With DFT-PBE, we obtain for hcp indium metal [No. 194] a N(E) within ~0.2 eV of EF of 0.463 states/eV per atom, a mean Fermi speed of 13.41 10⁵ m/s, a Hill shear modulus of 3.54 GPa, a Hill Young's modulus EH of 10.27 GPa, an elastic tensor component C11 of 42.00 GPa and an elastic tensor component C12 of 34.26 GPa. Experiment gives In (I4/mmm) a shear modulus of 3.7 GPa and a Young's modulus of 10.7 GPa (298 K). Calculations on monoclinic NiZnMn4O8 [No. 12] with PBE+U yield a lattice constant a of 20.11 Å, a lattice parameter b of 6.290 Å, a lattice parameter c of 5.146 Å and a lattice angle β of the conventional cell of 100.5 degrees. Calculations on cubic ordered Mn3Al0.5Ga0.5C [No. 225] (without spin polarization) with WC (remark: doubtful: it includes the strain energy of another functional's geometry) yield an E − EFM (FM-initialized reference) of 130.5 meV per Mn atom. With WC, we obtain for orthorhombic zirconium monosilicide [No. 65] a softest optical mode frequency at q = 0 (negative if unstable) of 109.2 cm-1. With MACE-MPA-0 (machine-learned potential), we obtain for rhombohedral CaLu2ZrCu4 [No. 166] (+1.5% uniaxial strain parallel to [0001]) a V/N of 20 Å³ per atom. Calculations on a 2D form of PbBi2Se4 with PBE+SOC yield a VBM depth below vacuum of 5.8 eV. Calculations on tetragonal FeRu3PtNi3 [No. 115] with PET-OMat-S (machine-learned potential) yield a softest optical mode frequency at q = 0 (negative if unstable) of 115.9 cm-1. With DFT-PBE, we obtain for trigonal TaW2CN2 [No. 156] a N(E) within ~0.2 eV of EF of 0.316 states/eV per atom. With PET-MAD-S 1.6 (machine-learned potential), we obtain for orthorhombic InAlAsN [No. 25] (remark: doubtful: it relaxed to a cell whose proportions differ from the given one's by over 8%) a V/N of 18 Å³ per atom. With DFT-PBEsol, we obtain for tetragonal RuFe2Pt [No. 123] a N(E) within ~0.4 eV of EF of 1.031 states/eV per atom and a largest local magnetic moment (spin contribution) of 2.494 μB. With DFT-PBEsol, we obtain for trigonal Ga2Al4NP5 [No. 156] a V/N of 19 Å³ per atom. Calculations on monoclinic K2Na3Ag3Se4 [No. 8] (-1% biaxial strain parallel to (001)) with PET-OMat-S+D3(BJ) (machine-learned potential) yield an E_strained − E_unstrained of 0.880 meV/atom and a mean in-plane normal stress in the tension-positive convention of -0.524 GPa. Calculations on rhombohedral GeZrO4 [No. 166] with DFT-PBE yield a me* of 0.45 mₑ. With DFT-PBE, we obtain for orthorhombic KNaAgI3 [No. 25] a theoretical Eg of 2.3 eV. With PET-MAD-S 1.6 (machine-learned potential), we obtain for B20 CoSi [P213] a V/N of 10 Å³ per atom. With DFT-PBEsol, we obtain for orthorhombic ThPd [No. 62] (+0.5% biaxial strain parallel to (001)) a V/N of 24 Å³ per atom. In experiments on unstrained ThPd (Pnma), the volume is 24.25 Å³/atom (diffraction).